Calculated properties

Measurements on As2Te3 (C2/m) find a volume of 28.35 Å³/atom (300 K, diffraction).
Q: What does DFT-PBE give for alpha-As2Te3 (C2/m)?
A: The volume is 30.3 Å³ per atom.